Computed values

- SrCa6Ge [P4/mmm]: SevenNet-0 (machine-learned potential) V/N 37.1 A^3/atom
- silver(I,III) oxide (AgO) [P42/mmc], (001) plane strained biaxially by +1.5%, remaining dimensions unchanged: DFT (PBEsol) (remark: without LO-TO splitting) top zone-centre optical mode 453 cm⁻¹
- wurtzite magnesium telluride, biaxially strained by +2% in the (0001) plane: PBE0@PBE computed energy band gap 3.58 eV [experiment: unstrained MgTe (β, wurtzite, P63mc): band gap = 3.49 eV (direct)]
- lanthanum silver zirconium oxide La2Ag2Zr3O10 [I4/mmm]: r2SCAN+rVV10 (remark: doubtful: it includes the strain energy of another functional's geometry) ΔE_f -3.06 eV per atom
- cesium cobalt zinc oxide Cs2CoZn2O4 [C2/c]: PBE+U magnetic moment 0.00 Bohr magnetons per atom
- barium iron tantalate (Ba2FeTaO6) [P4/mmm]: PET-OMat-S (machine-learned potential) (remark: not the ground state) lowest zone-center optical phonon frequency (negative if imaginary) 57.44 cm⁻¹
- PbVCSn [P3m1]: DFT (LDA) density of states within about 0.4 eV of the Fermi energy 0.661 states/eV per atom
- rhombohedral KNbO3 [R3m]: GW (G0W0 from PBE) computed energy band gap 3.85 eV
- InGa5Se6 [Cm]: PET-MAD-S 1.6+D3(BJ) (machine-learned potential) ΔE_f -0.68 eV per atom
- Mo5B2Si [I4/mcm]: DFT (r2SCAN) V/N 12.6 A^3/atom [experiment: volume = 12.46 Å³/atom (diffraction)]
- strontium gadolinium copper oxide SrGdCuO4 [I4mm]: MACE-MPA-0 (machine-learned potential) bulk modulus B 133 GPa
- scandium gallium aluminum nitride ScGaAl2N4 [Pm], biaxially strained by +0.8% in the (001) plane: DFT (PBE) effective mass of electrons 0.30 m₀
- 1T-lithium titanium disulfide: MACE-MPA-0 (machine-learned potential) V/N 16.0 A^3/atom [experiment: volume = 16.03 Å³/atom (diffraction)]
- neodymium oxyselenide (Nd2O2Se) [P-3m1], biaxially strained by +2% in the (0001) plane: DFT (PBE) out-of-plane strain ε_⊥ for the (0001) orientation -1.127 %
- barium strontium niobium oxide BaSrNb2O6 [P4/mmm], under 3 GPa: PET-MAD-S 1.6 (machine-learned potential) V/N 13.3 A^3/atom
- cubic lithium antimonide, biaxially strained by +1.2% in the (111) plane: MACE-MPA-0 (machine-learned potential) energy relative to the unstrained structure 1.548 meV/atom, mean in-plane stress (negative in compression) 1.147 GPa
- cobalt palladium lead antimonide Co4Pd8PbSb3 [Pmm2]: DFT (PBE) magnetic moment 0.40 Bohr magnetons per atom
- SnGeBi2Te5 [R3m], (0001) plane strained biaxially by +2.4%, remaining dimensions unchanged: rev-vdW-DF2 energy relative to the unstrained structure 8.943 meV/atom, mean in-plane stress (negative in compression) 1.774 GPa
- wurtzite cadmium selenide [P63mc], biaxially strained by +0.75% in the (0001) plane: SevenNet-0+D3(BJ) (machine-learned potential) lowest zone-center optical phonon frequency (negative if imaginary) 33.00 cm⁻¹
- Ni2In-type Mn2Sn [P63/mmc]: DFT (PBE) (remark: doubtful) degree of spin polarisation around E_F -5.33 %
- intermetallic Re3Ir [I4/mmm], biaxially strained by +1% in the (001) plane: MS2 computed energy band gap 0.00 eV
- ordered CdSe0.5Te0.5 [R3m], biaxially strained by +2% in the (0001) plane: Stillinger-Weber (force field) V/N 31.5 A^3/atom
- tantalum niobium molybdenum phosphide Ta2NbMoP4 [P3m1], biaxially strained by +1.5% in the (0001) plane: AM05 V/N 15.3 A^3/atom
- SnSi3C2Ge2 [Pm], under 10 GPa: DFT (PBEsol) density of states within about 0.2 eV of the Fermi energy 0.220 states/eV per atom